Within r2SCAN+U, rhombohedral RbCrF6 in R-3, no. 148 is found to have an electron effective mass of 13.00 m₀.
tetragonal TiFeZn in I4mm, no. 107 was studied in r²SCAN, where its DOS at EF equals 0.68 per eV per atom.
monoclinic C2H7MnO8P in P2_1/c, no. 14 was studied in r2SCAN+U+rVV10, where its Bader volume averaged over Mn sites equals 10.1 Å3, its Bader volume averaged over H sites equals 2.2 Å3, its Bader volume averaged over C sites equals 6.3 Å3, its Bader volume averaged over P sites equals 3.5 Å3 and its Bader volume averaged over O sites equals 15.4 Å3.
orthorhombic SrCu2Zn10 in Fmmm, no. 69 was studied in r²SCAN, where its electric field gradient Vzz at Sr equals 2.57 ×10²¹ V/m², its quadrupole asymmetry parameter for strontium equals 0.80, its magnitude of the Sr quadrupole coupling constant equals 19.0 MHz, its highest Sr NQR frequency equals 2.99 MHz, its electric field gradient Vzz at Cu equals -1.75 ×10²¹ V/m² and its quadrupole asymmetry parameter for copper equals 0.13.
trigonal TlAm2I6 in P-31m, no. 162 was studied in r2SCAN+rVV10, where its saturation magnetization equals 0.37 T and its P(EF) equals 100 %.
tetragonal GaCrTiO6 in P4_2nm, no. 102 was studied in r2SCAN+U, where its electric field gradient Vzz at Ga equals 2.20 ×10²¹ V/m², its quadrupole asymmetry parameter for gallium equals 0.96, its magnitude of the Ga quadrupole coupling constant equals 9.08 MHz, its highest Ga NQR frequency equals 5.19 MHz, its electric field gradient Vzz at Cr equals 5.61 ×10²¹ V/m² and its quadrupole asymmetry parameter for chromium equals 0.12.
tetragonal Sr2Ag3Zn4In in P-4m2, no. 115 was studied in r²SCAN, where its cell volume per atom equals 22.2 Å³ per atom.
Within r²SCAN, trigonal YAg3Se3 in P-31m, no. 162 is found to have a distance to the convex hull of 29 meV atom⁻¹, a cohesive energy Ec of 3.75 eV per atom and a density of 6.50 g/cm^3.
monoclinic Ba6RhAs2Cl3 in C2/m, no. 12 was studied in r2SCAN+rVV10, where its distance between the nearest barium and rhodium atoms equals 3.06 Å, its distance between the nearest barium and arsenic atoms equals 3.20 Å and its distance between the nearest barium and chlorine atoms equals 3.33 Å.
Within r²SCAN, La2Pt3CuP4 in P-4m2 is found to have a Fermi-level DOS projected onto La 5d orbitals (per eV per La atom) of 0.25, a Fermi-level DOS projected onto La 4f orbitals (per eV per La atom) of 0.065, a Fermi-level DOS projected onto Pt 5d orbitals (per eV per Pt atom) of 0.20, a Fermi-level DOS projected onto Cu 3d orbitals (per eV per Cu atom) of 0.091 and a Fermi-level DOS projected onto P 3p orbitals (per eV per P atom) of 0.20.
monoclinic Mo2Te3Se in Pm, no. 6 was studied in r2SCAN+rVV10, where its reflectance dip wavelength equals 720 nm and its reflectivity at the dip wavelength equals 35 %.
Within GW (G₀W₀@r2SCAN), monoclinic BaSF in C2/m, no. 12 is found to have a computed band gap Eg of 4.83 eV. In the lab, it shows a band gap of 2.7 eV (optical reflectance).
Within r2SCAN+U, triclinic MgIn6WO12 in P-1, no. 2 is found to have a magnetization M of 0.00 μB/atom.
Within r2SCAN+rVV10, LaSbSe in P4/nmm is found to have a reflectance dip wavelength of 460 nm and a reflectivity at the dip wavelength of 28 %.
tetragonal Zr4Ag5 in I4/mmm, no. 139 was studied in r²SCAN, where its mean atoms-in-molecules (AIM) charge on Zr equals 0.99 e and its mean atoms-in-molecules (AIM) charge on Ag equals -0.74 e.
Within r²SCAN, Sc3Hf5N8 in R-3m is found to have a DOS at EF of 0.23 per eV per atom.
Within HSE, tetragonal CaCuMg30O32 in P4/mmm, no. 123 is found to have a computed band gap Eg of 3.69 eV.
orthorhombic Ba5Sr3 in Cmmm, no. 65 was studied in r²SCAN, where its density equals 3.11 g/cm^3.
trigonal FeThI in P-3m1, no. 164 was studied in r2SCAN+rVV10, where its Fe atomic magnetic moment μ(Fe) equals 2.28 μB and its Th atomic magnetic moment μ(Th) equals -0.36 μB.
FrNpTe2 in P63/mmc was studied in r2SCAN+rVV10, where its valence band edge splitting ΔEv between spin channels equals 1.13 eV and its absolute difference between majority- and minority-spin CBM energies equals 0.42 eV.
Within r²SCAN, marcasite-type OsSb2 is found to have a bulk modulus B0 of 139 GPa.
tetragonal CrRhIr6 in P4/mmm, no. 123 was studied in r²SCAN, where its plasma energy equals 5.84 eV, its root mean square (RMS) electron velocity on the Fermi surface equals 4.76 ×10⁵ m/s, its ρλ equals 7.51 ×10⁻¹⁶ Ω m², its smallest principal plasma frequency equals 4.34 eV, its maximum plasma energy ħω_p equals 6.46 eV and its ρλ product along the best axis equals 6.30 ×10⁻¹⁶ Ω m².
rhombohedral Mg3MnBr8 in R-3m, no. 166 was studied in r2SCAN+U+rVV10, where its E(VB) − E(VB−1) in the spin channel of the valence-band maximum equals 0.23 eV.
Within r²SCAN, orthorhombic Ba2Pd2In in Fdd2, no. 43 is found to have a Bader volume averaged over Ba sites of 28.8 Å3, a Bader volume averaged over Pd sites of 28.2 Å3 and a Bader volume averaged over In sites of 29.7 Å3.